Calculated properties

Crystal; Symmetry; System; measured; Method; Result
Ru2AgCu5; P3m1, #156; -1.5% uniaxial strain along [0001]; -; DFT-PBEsol; "electronic density of states near the Fermi level (within about 0.2 eV) 0.808 states/eV per atom; strain energy 2.278 meV atom⁻¹; σ (uniaxial, tension positive) -3.729 GPa"
WNiRu3; Cm, #8; -; -; DFT-PBEsol; electronic density of states near the Fermi level (within about 0.2 eV) 0.823 states/eV per atom
FeNiAl2; P4/mmm; -; -; DFT-HSE06; "electronic density of states near the Fermi level (within about 0.2 eV) 0.228 states/eV per atom; average Fermi velocity 6.736 10⁵ m/s"
CdAg3; P6_3/mmc, #194; -1.5% biaxial strain in the (0001) plane; -; DFT-HSE06; electronic density of states near the Fermi level (within about 0.2 eV) 0.189 states/eV per atom
Sc5Pt4Sn; P4/mmm, #123; -; -; DFT-HSE06; electronic density of states near the Fermi level (within about 0.2 eV) 0.371 states/eV per atom
Ta3Fe2Au; P4/mmm; -; -; BLYP; electronic density of states near the Fermi level (within about 0.2 eV) 0.931 states/eV per atom
Nb6NiPt; Pm-3, #200; -; -; DFT-r2SCAN; electronic density of states near the Fermi level (within about 0.2 eV) 1.100 states/eV per atom
L10 NiPt; -; +2.4% biaxial strain in the (100) plane, other dimensions held; unstrained Ni0.5Pt0.5 (alloy, Fm-3m): ordered moment = 0.28 μB (for Ni, magnetic diffuse neutron scattering); DFT-HSE06; "electronic density of states near the Fermi level (within about 0.2 eV) 0.363 states/eV per atom; spin polarization near the Fermi level -38.08 %; maximum spin magnetic moment on a single atom 1.339 μ_B; strain energy 21.53 meV atom⁻¹; mean in-plane normal stress in the tension-positive convention 9.960 GPa"
HfPd2In; P4/mmm, #123; -; -; HSEsol; "electronic density of states near the Fermi level (within about 0.2 eV) 0.338 states/eV per atom; average Fermi velocity 5.461 10⁵ m/s"
rocksalt HgSe; Fm-3m, #225; -; -; DFT-r2SCAN; "electronic density of states near the Fermi level (within about 0.2 eV) 0.507 states/eV per atom; average Fermi velocity 6.120 10⁵ m/s"
ZnSc2CSn; P4/mmm, #123; -; -; WC; electronic density of states near the Fermi level (within about 0.2 eV) 0.201 states/eV per atom
CrFe5Al4; P4/mmm, #123; +2.25% uniaxial strain along [001]; -; AM05; "electronic density of states near the Fermi level (within about 0.2 eV) 1.153 states/eV per atom; spin polarization near the Fermi level -5.02 %; maximum spin magnetic moment on a single atom 0.734 μ_B"
Ca2Zn4AlGa3; C222, #21; -; -; SG4; electronic density of states near the Fermi level (within about 0.2 eV) 0.328 states/eV per atom
MnFeZrGe2; I-4m2; +2% biaxial strain in the (110) plane; -; DFT-r2SCAN; "electronic density of states near the Fermi level (within about 0.2 eV) 0.471 states/eV per atom; spin polarization near the Fermi level 18.26 %; maximum spin magnetic moment on a single atom 3.117 μ_B"
Au5NiSb; P4/mmm, #123; on the lattice of Au5NiAs; -; vdW-DF3-opt1; electronic density of states near the Fermi level (within about 0.2 eV) 0.471 states/eV per atom
ZrAgZn; P-62m, #189; +1.2% shear strain between [0001] and [1-100]; -; BEEF-vdW; "electronic density of states near the Fermi level (within about 0.2 eV) 0.856 states/eV per atom; strain energy 0.271 meV atom⁻¹; shearing stress 0.409 GPa"